AuCuSn$_8$ in C222, under uniaxial strain of +1% in the [100] direction
functional: GGA-PBEsol
cell volume per atom: 24.2 Å³ per atom

LaIr2 in Fd-3m, -1.2% uniaxial strain along [110]
functional: GGA-PBE
cell volume per atom: 19.2 Å³ per atom
experiment: unstrained LaIr2 (Fd-3m): volume 18.92 Å³/atom (diffraction)

PdCo in R-3m, -0.75% isotropic strain within the (0001) plane
functional: MEAM (force field)
remark: not the ground state
cell volume per atom: 13.1 Å³ per atom

defect pyrochlore CsW$_2$O$_6$, -2% isotropic strain within the (001) plane
functional: PET-OMat-S (machine-learned potential)
cell volume per atom: 15.7 Å³ per atom

NiSi in Pmmn, -1.2% uniaxial strain along [010]
functional: LDA
cell volume per atom: 11.0 Å³ per atom
experiment: unstrained NiSi (Pnma): volume 12.10 Å³/atom (diffraction)

TaNbO$_4$ in Cmmm
functional: GGA-PBE
cell volume per atom: 12.0 Å³ per atom

AuAl$_2$Bi$_2$ in C2/c, under uniaxial strain of +1% in the [001] direction
functional: GGA-PBEsol
cell volume per atom: 23.5 Å³ per atom

ZnHgTe$_2$ in P-4m2, +0.5% isotropic strain within the (001) plane
functional: WC
cell volume per atom: 31.1 Å³ per atom